hexagonal cesium magnesium chloride (No. 194) by vdW-DF3-opt1 -> computed bandgap 5.3 eV [observed: band gap = 8.5 eV]